crystal & symmetry & system & functional & result & expt. \\
\hline
AlB7P8 & Imm2, no. 44 & at p = 0.5 GPa & r2SCAN+rVV10 & near-Fermi-level density of states (DOS, window half-width ≈ 0.4 eV) 0.045 states/eV per atom & - \\
BaTiO3 & Pm & +1.5% biaxial strain in the (001) plane, other dimensions held & CHGNet 0.3.0 (machine-learned potential) & strain energy E_s 5.316 meV per atom; mean in-plane stress σ_∥ (positive = tensile) 3.040 GPa & - \\
antifluorite Mg2Sn & Fm-3m & - & PET-OMAD-S (machine-learned potential) & B_0 45 GPa & bulk modulus = 41.3 GPa (single crystal, from measured single-crystal elastic constants) \\
indium aluminum antimonide InAl5Sb6 & C222, no. 21 & - & r²SCAN & calculated E_g^dir 1.462 eV & - \\